{"compound": "Ta₃₂MgSr₇O₈₈", "space_group": "P312", "method": "r2SCAN", "magnetic moment per atom [μB/atom]": 0.0}
{"compound": "GaCa₃O", "space_group": "Pm-3m", "method": "r2SCAN+rVV10", "elongation of the equilibrium crystal habit": 1, "flatness of the Wulff polyhedron": 1, "mean specific surface energy of the Wulff polyhedron [J/m^2]": 0.968, "E_f of a 5 nm nanoparticle [eV atom⁻¹]": -1.377, "equilibrium crystal shape (ECS) sphericity Ψ": 0.93}
{"compound": "RbAgZrTe3", "space_group": "P21/m", "method": "r2SCAN", "shear modulus G [GPa]": 9, "modulus of elasticity [GPa]": 24}
{"compound": "zinc-blende GaAs", "space_group": "F-43m", "system": "Ga on As's site", "method": "the study of a defect in DD-RSH-CAM (with r2SCAN's lattice and size correction)", "defect acceptor level above the VBM (DD-RSH-CAM) [eV]": 0.69, "DD-RSH-CAM depth of the defect's deepest level from the nearer band edge [eV]": 0.69}
{"compound": "AlSrSiN₃", "space_group": "Pmc2₁", "method": "r2SCAN", "optical dielectric constant calculated with r2SCAN": 4.59}
{"compound": "Sc₁₁Cu₁₂YSr₁₂Se₃₆", "space_group": "C2/m", "method": "r2SCAN", "magnetic moment per atom [μB/atom]": 0.0}
{"compound": "InZnAgSe₃", "space_group": "C222₁", "method": "r2SCAN", "volume per atom [Å³ per atom]": 26}
{"compound": "NaSr₆NbB₆O₁₈", "space_group": "R-3", "method": "r2SCAN (on a learned potential's structures, which DFT didn't relax again where its forces were small, with any size correction from that potential's own relaxations)", "migration energy Em for 3D diffusion of H_i [eV]": 0.416}
{"compound": "PtCaSb", "space_group": "Pnma", "system": "neutral vacant antimony site, Sb-rich", "method": "r2SCAN", "formation energy E_f [eV]": 2.6}
{"compound": "NiCoTi₂", "space_group": "P4/mmm", "method": "r2SCAN", "maximum local magnetic moment [μ_B]": 1.48, "magnetization [T]": 0.00, "abs((N_↑ − N_↓)/(N_↑ + N_↓)) at EF [%]": 0.00, "energy of the lowest non-ferromagnetic order relative to the ferromagnetic state [meV per magnetic atom]": -22}
{"compound": "D8₈ Mn₅Si₃", "method": "r2SCAN", "volume per atom [Å³ per atom]": 13, "observed": "volume 12.38 Å³/atom (diffraction)"}
{"compound": "AlCuGeS₄", "space_group": "I-4", "method": "r2SCAN+rVV10", "magnetic moment per atom [μB/atom]": 0.0}
{"compound": "Cd4OS3", "space_group": "Pmn21", "system": "Si on S's site", "method": "r2SCAN, against HSE06's band edges", "donor depth below Ec [eV]": 0.19, "deepest defect level measured from the nearest band edge [eV]": 0.59}
{"compound": "OsSbTe", "space_group": "P2₁/c", "method": "HSE06", "calculated smallest direct band-gap energy Eg,dir [eV]": 1.79}
{"compound": "GaZn₂AgS₄", "space_group": "I-4", "system": "neutral vacant silver site", "method": "r2SCAN", "change in net magnetic moment per vacancy [μ_B]": 0.00}
{"compound": "Ni₃Cu₂Se₈", "space_group": "C2/m", "method": "r2SCAN+rVV10", "B0 [GPa]": 80}
{"compound": "SrYScTe4", "space_group": "P2/m", "method": "HSE06+D3", "magnetic moment per atom [μB/atom]": 0.0}
{"compound": "WCs₂Se₄", "space_group": "Pnma", "system": "(210)-oriented surface", "method": "r2SCAN+rVV10", "surface energy γ [J/m^2]": 0.2}
{"compound": "Fe₃MnO₅", "space_group": "Cmcm", "system": "element: Mn", "method": "PBEsol+U+V", "average linear-response Hubbard U [eV]": 6.32, "average metal–ligand intersite Hubbard V from linear response [eV]": 0.74, "d-orbital contribution to the valence band maximum from PBEsol+U+V [%]": 27}
{"compound": "Cd₂Cu₂Ba₂S₅", "space_group": "C2/m", "method": "r2SCAN", "calculated smallest direct band-gap energy Eg,dir [eV]": 1.47, "observed": "band gap 2.21 eV (UV-vis diffuse reflectance)"}
{"compound": "K2WO4", "space_group": "C2/m", "method": "r2SCAN+rVV10", "volume per atom [Å³ per atom]": 18, "observed": "volume 18.36 Å³/atom (diffraction)"}
{"compound": "Au₂SrGeSe₄", "space_group": "C222₁", "method": "r2SCAN+rVV10", "shear modulus G [GPa]": 12, "modulus of elasticity [GPa]": 32}
{"compound": "BiInTe", "space_group": "Pnma", "method": "r2SCAN+rVV10", "density [g/cm³]": 7.14, "signed distance to the hull of all other phases (positive above) [meV per atom]": 25, "cohesive energy of the solid [eV atom⁻¹]": 2.85}
{"compound": "MgGeP₂", "space_group": "I-42d", "system": "(110)-oriented surface", "method": "the study of adsorption in HSE06+D4 (starting from r2SCAN+rVV10's structures)", "CO adsorption energy (HSE06+D4) [eV]": -0.60}